Calculated properties

Ag2SeO4 in Fd-3m by PBEsol -> formation energy -0.41 eV atom⁻¹; vs lab value: Ag2SeO4 (Fddd): formation enthalpy -420.5 kJ/mol (compiled standard enthalpy of formation)
SiGe alloy (Ge fraction: 5%, dopant: B, doping level: 10^16.1/cm³, growth temperature: 700 °C) by VASP (PBEsol) (remark: an upper limit) -> log₁₀(compensating charge density/cm⁻³) 12